## Mn₀.₇₅V₁.₂₅O₅ in Pmmn, randomly mixed alloy
HSE06 results
calculated bandgap: 2.37 eV

## Ti-Fe-Co-Ga compound TiFeCoGa in F4̄3m
GW (G0W0 from HSE06) results
calculated bandgap: 0.62 eV

## C₈H₁₀FeO₄ in P1̄
HSE06 results
calculated bandgap: 3.02 eV

## G-La2Si2O7 in P21/c
GW (G0W0 from r²SCAN) results
calculated bandgap: 7.81 eV

## cobalt triantimonide skutterudite, at the r²SCAN equilibrium geometry
G0W0 from r²SCAN results
calculated bandgap: 0.62 eV
observed: band gap = 0.03 eV (skutterudite, ultraviolet photoemission spectroscopy)

## strontium gallium fluoride (SrGaF₆) in Fm3̄m
HSE06 results
calculated bandgap: 0.72 eV

## zirconium osmium chloride (Zr₆OsCl₁₅) in Im3̄m
HSE06 results
calculated bandgap: 0.13 eV

## MnOF₂ in P1̄
HSE06 results
calculated bandgap: 3.70 eV